Computed values

SnTiO₃ (P2₁/m) | HSE06 | computed lowest direct bandgap 3.275 eV
BaZrN₂ (P4/nmm) | r2SCAN | VRH shear modulus G 42.27 GPa | VRH Young's modulus 112.2 GPa | single-crystal elastic constant C11 161.1 GPa | single-crystal elastic constant C12 119.0 GPa | single-crystal elastic constant C13 73.32 GPa
In₇Sn₂ (P3̄1m), ε_biax = -0.8% in the (112̄0) plane | WC (remark: doubtful) | density of states within about 0.2 eV of the Fermi energy 0.460 states/eV per atom
SrHfCuAs₂ (I4̄m2) | PBEsol | single-crystal elastic constant C33 87.54 GPa | single-crystal elastic constant C44 16.21 GPa | νH 0.320 | polycrystalline longitudinal elastic wave velocity vl 3.686 km/s | isotropic aggregate VS 1.899 km/s | Debye temperature from elastic constants 227.4 K
Ca₄AuCu (I422), ε_biax = +1% in the (001) plane | r2SCAN | volume 29.4 Å^3/atom
RhNiSi₄ (R3̄m) | PBEsol | bulk elastic modulus 169 GPa
LiCa₂AgI₆ (R3) | r2SCAN | εs 10.1
γ''-NbNi₃ (I4/mmm), -1% uniaxial deformation along [001] | r2SCAN | a-axis lattice constant 3.619 Å | unit-cell edge length c 7.341 Å | mass per unit volume 9.293 g/cc | average nearest-neighbour interatomic distance 2.559 Å | shortest Ni–neighbor distance in the first coordination shell 2.559 Å | maximum distance from Ni to its first-shell neighbors 2.577 Å; vs lab value: unstrained NbNi3 (I4/mmm): a = 3.62, c = 7.41 Å (diffraction)